Simulation summary

Formula & Space group & Case & Method & Result & measured \\
\hline
PtSiCSn & P3m1 & - & MACE-MPA-0 (machine-learned potential) & C$_{44}$ 12.92 GPa & - \\
Rb$_4$CoAuC$_4$ & P-3m1 & - & MACE-MPA-0 (machine-learned potential) & C$_{44}$ 6.26 GPa & - \\
Sn$_2$GeSiO$_6$ & R3 & - & MACE-MPA-0 (machine-learned potential) & C$_{44}$ 7.21 GPa; VRH Poisson's ratio 0.284 & - \\
FePtNi2 & P4mm & - & EAM (force field) & C$_{44}$ 99.87 GPa; VRH Poisson's ratio 0.368; polycrystalline longitudinal sound velocity 4.300 km/s; polycrystalline shear wave velocity 1.966 km/s; θ$_D$ from elastic constants 290.3 K & - \\
LiCrAsBr & P3m1 & - & MACE-MPA-0 (machine-learned potential) & C$_{44}$ 15.01 GPa; VRH Poisson's ratio 0.299; polycrystalline longitudinal sound velocity 3.864 km/s; polycrystalline shear wave velocity 2.067 km/s; θ$_D$ from elastic constants 254.3 K & - \\
BaSrGa$_{10}$ & P6/mmm & - & PET-OMAD-S (machine-learned potential) & C$_{44}$ 12.25 GPa & - \\
CuAlSSe & R3m & - & PET-MAD-S 1.6 (machine-learned potential) & C$_{44}$ 20.26 GPa & - \\
Nb$_2$W$_3$C$_2$N$_3$ & P-6m2 & - & MACE-MPA-0 (machine-learned potential) & C$_{44}$ 76.26 GPa; VRH Poisson's ratio 0.344; polycrystalline longitudinal sound velocity 6.099 km/s; polycrystalline shear wave velocity 2.974 km/s; θ$_D$ from elastic constants 455.1 K & - \\
PtIn$_2$ & I4/mcm & in the unit cell of PtTl$_2$ & r²SCAN & C$_{44}$ 10.99 GPa; VRH Poisson's ratio 0.325; polycrystalline longitudinal sound velocity 2.833 km/s; polycrystalline shear wave velocity 1.444 km/s; θ$_D$ from elastic constants 170.4 K & - \\
FeCo$_2$Au$_4$ & R-3m & - & PET-OMat-S (machine-learned potential) & C$_{44}$ 34.26 GPa & - \\
CaCdSn$_2$ & P4/mmm & - & PET-OMat-S (machine-learned potential) & C$_{44}$ 14.88 GPa; VRH Poisson's ratio 0.294; polycrystalline longitudinal sound velocity 3.300 km/s; polycrystalline shear wave velocity 1.783 km/s; θ$_D$ from elastic constants 199.3 K & - \\
In$_2$PSb & R3m & - & SevenNet-l3i5 (machine-learned potential) & C$_{44}$ 17.10 GPa; VRH Poisson's ratio 0.309; H$_V$ (empirical estimate) 2.854 GPa; polycrystalline longitudinal sound velocity 3.688 km/s; polycrystalline shear wave velocity 1.940 km/s; θ$_D$ from elastic constants 204.3 K & - \\
TaVC$_2$ & P4/mmm & - & PET-OMat-S (machine-learned potential) & C$_{44}$ 158.2 GPa & - \\
Zn$_3$HgTe$_4$ & P6$_3$mc & - & MACE-MPA-0 (machine-learned potential) & C$_{44}$ 16.00 GPa & - \\
W & Im-3m & - & WC & C$_{44}$ 148.5 GPa; VRH Poisson's ratio 0.294; polycrystalline longitudinal sound velocity 5.226 km/s; polycrystalline shear wave velocity 2.824 km/s; θ$_D$ from elastic constants 373.9 K & C44 = 151 GPa (bcc, single crystal, 298 K), Poisson's ratio = 0.27 (298 K, typical handbook value, wrought metal), longitudinal speed of sound = 5.41 km/s (bulk (plate) velocity, drawn), transverse speed of sound = 2.88 km/s, Debye temperature = 315 K (average value) \\
LiYSi2O6 & P4/mmm & at 4 GPa & PET-OMat-S (machine-learned potential) & C$_{44}$ 172.5 GPa & - \\
Al2AsSb & P3m1 & - & PET-OMat-S+D3(BJ) (machine-learned potential) & C$_{44}$ 26.15 GPa; VRH Poisson's ratio 0.282; H$_V$ (empirical estimate) 4.753 GPa; polycrystalline longitudinal sound velocity 5.081 km/s; polycrystalline shear wave velocity 2.797 km/s; θ$_D$ from elastic constants 313.9 K & - \\
In$_2$GaAs$_3$ & P3m1 & - & GGA-PBEsol & C$_{44}$ 26.50 GPa; VRH Poisson's ratio 0.283; H$_V$ (empirical estimate) 4.498 GPa; polycrystalline longitudinal sound velocity 4.227 km/s; polycrystalline shear wave velocity 2.326 km/s; θ$_D$ from elastic constants 259.4 K & - \\
Sn2Te3Se & R-3m & - & SevenNet-l3i5 (machine-learned potential) & C$_{44}$ 5.95 GPa; VRH Poisson's ratio 0.333; polycrystalline longitudinal sound velocity 2.290 km/s; polycrystalline shear wave velocity 1.145 km/s; θ$_D$ from elastic constants 118.3 K & - \\
AuInSTe & R3m & - & PET-OMAD-S (machine-learned potential) & C$_{44}$ 3.06 GPa & - \\
Cd & I4/mmm & - & revPBE & C$_{44}$ 25.04 GPa & - \\
rock-salt ZrN & Fm-3m & - & DFT-LDA & C$_{44}$ 129.1 GPa; VRH Poisson's ratio 0.250; polycrystalline longitudinal sound velocity 8.236 km/s; polycrystalline shear wave velocity 4.753 km/s; θ$_D$ from elastic constants 694.4 K & C44 = 138 GPa (295 K, neutron scattering), Poisson's ratio = 0.26, Debye temperature = 515 K (calorimetric) \\
HfZr2N3 & I4/mmm & - & MACE-MPA-0 (machine-learned potential) & C$_{44}$ 104.0 GPa; VRH Poisson's ratio 0.288; polycrystalline longitudinal sound velocity 6.807 km/s; polycrystalline shear wave velocity 3.714 km/s; θ$_D$ from elastic constants 537.9 K & - \\
chloromagnesite (MgCl$_2$) & - & - & PET-MAD-S 1.6+D3(BJ) (machine-learned potential) & C$_{44}$ 6.13 GPa; VRH Poisson's ratio 0.241 & - \\